CsCl-type nickel monoaluminide(101) surface, film thickness 12.2 Å
functional: DFT-PBEsol
E_vac − E_F: 4.86 eV
lab value: NiAl (Pm-3m): work function = 4.8 eV (single crystal, (110) face)

orthorhombic AlYSi(110) surface [Cmcm, #63], film thickness 14.9 Å
functional: DFT-PBE
E_vac − E_F: 3.98 eV

orthorhombic IrWO4(100) surface [Cmmm, #65], film thickness 9.8 Å
functional: DFT-PBE
E_vac − E_F: 5.36 eV

C (carbon), freestanding sheet, in-plane strain ε_xx = ε_yy = +2%
functional: DFT (LDA)
remark: doubtful
E_vac − E_F: 4.69 eV

orthorhombic ZrRuP (zirconium ruthenium phosphide) [Pnma, #62], (010) slab, film thickness 7.7 Å
functional: vdW-DF-C09
E_vac − E_F: 3.96 eV

orthorhombic Zn2Th3La(110) surface [Fmm2, #42], film thickness 9.7 Å
functional: DFT (r2SCAN)
E_vac − E_F: 3.23 eV

FeAs2 (iron diarsenide), (100)-oriented slab, ca. 10 Å thick
functional: DFT (LDA)
E_vac − E_F: 4.72 eV

trigonal PdTeSe(11-20) surface [P3m1, #156], film thickness 9.8 Å
functional: DFT (LDA)
E_vac − E_F: 4.92 eV

tetragonal SnRh2Ir(100) surface [I4/mmm, #139], film thickness 7.9 Å
functional: DFT (r2SCAN)
E_vac − E_F: 4.88 eV

cubic CdLi3(110) surface [Fm-3m, #225], film thickness 7.0 Å
functional: DFT-PBE
E_vac − E_F: 3.45 eV

PbSnSe2Te [R3m], sheet, 2 layers
functional: rev-vdW-DF2
remark: doubtful
E_vac − E_F: 5.47 eV

corundum V2O3 [R-3c], (0001) surface, 9.5 Å film
functional: DFT-PBE
E_vac − E_F: 2.78 eV
lab value: V2O3 (R-3c): work function = 4.9 eV (photoemission spectroscopy)

hexagonal HfSe(11-20) surface [P-6m2, #187], film thickness 7.0 Å
functional: DFT (LDA)
E_vac − E_F: 3.87 eV

PtRu2GaAl2 [Cmmm], (100) surface, 6.4 Å film
functional: r2SCAN+rVV10+SOC
E_vac − E_F: 4.89 eV

cubic TiCo(110) surface [Pm-3m, #221], film thickness 12.5 Å
functional: DFT-PBEsol
remark: doubtful
E_vac − E_F: 4.16 eV

Ga3As2Sb [Imm2], (010) surface, 6.2 Å film
functional: DFT-PBEsol
E_vac − E_F: 4.71 eV

LuNi2B2C [I4/mmm], (100) surface, 5.1 Å film
functional: DFT-PBEsol
E_vac − E_F: 4.32 eV

orthorhombic MoTa(010) surface [Cmmm, #65], film thickness 14.0 Å
functional: DFT-PBEsol
E_vac − E_F: 4.74 eV

cubic Fe (iron) [Fm-3m, #225], (111) slab, film thickness 9.8 Å
functional: DFT-PBEsol
remark: doubtful
E_vac − E_F: 5.32 eV
lab value: Fe (Im-3m): work function = 4.81 eV ((111) face)

RuPd2NiGe2 [P-4m2], (001) surface, 6.5 Å film
functional: DFT (LDA)
E_vac − E_F: 4.86 eV

trigonal HfTi2CN2(10-10) surface [P-3m1, #164], film thickness 5.3 Å
functional: WC
E_vac − E_F: 3.62 eV

tetragonal Al3Rh(110) surface [P4/mmm, #123], film thickness 8.0 Å
functional: DFT (r2SCAN)
E_vac − E_F: 4.62 eV

tetragonal Ni2CaP2(100) surface [I4/mmm, #139], film thickness 7.7 Å
functional: DFT-PBE
E_vac − E_F: 3.94 eV

hexagonal NiCe2Si3(11-20) surface [P-6m2, #187], film thickness 8.1 Å
functional: DFT (r2SCAN)
E_vac − E_F: 3.69 eV

cubic Ga3Ti(111) surface [Pm-3m, #221], film thickness 4.5 Å
functional: DFT (r2SCAN)
E_vac − E_F: 4.34 eV

orthorhombic Pb7La3(010) surface [Cmmm, #65], film thickness 13.0 Å
functional: DFT (LDA)
E_vac − E_F: 3.55 eV

trigonal NbS2 (niobium disulfide) [P-3m1, #164], freestanding sheet, 1 monolayer
functional: rSCAN
E_vac − E_F: 5.50 eV

CoPtSi2 [Pmn21], (100) surface, 8.6 Å film
functional: DFT (r2SCAN)
E_vac − E_F: 4.85 eV

orthorhombic NiCo2FeB2(110) surface [Fmm2, #42], film thickness 7.2 Å
functional: BLYP
E_vac − E_F: 4.13 eV

monoclinic AgAuNb2Sc2(010) surface [Cm, #8], film thickness 9.1 Å
functional: DFT (r2SCAN)
E_vac − E_F: 3.58 eV

PtBi2 [I4/mmm], (100) surface, 10.2 Å film
functional: DFT-PBE
E_vac − E_F: 4.39 eV

hexagonal Ni3Mo2P(10-10) surface [P63/mmc, #194], film thickness 8.1 Å
functional: DFT (LDA)
E_vac − E_F: 5.04 eV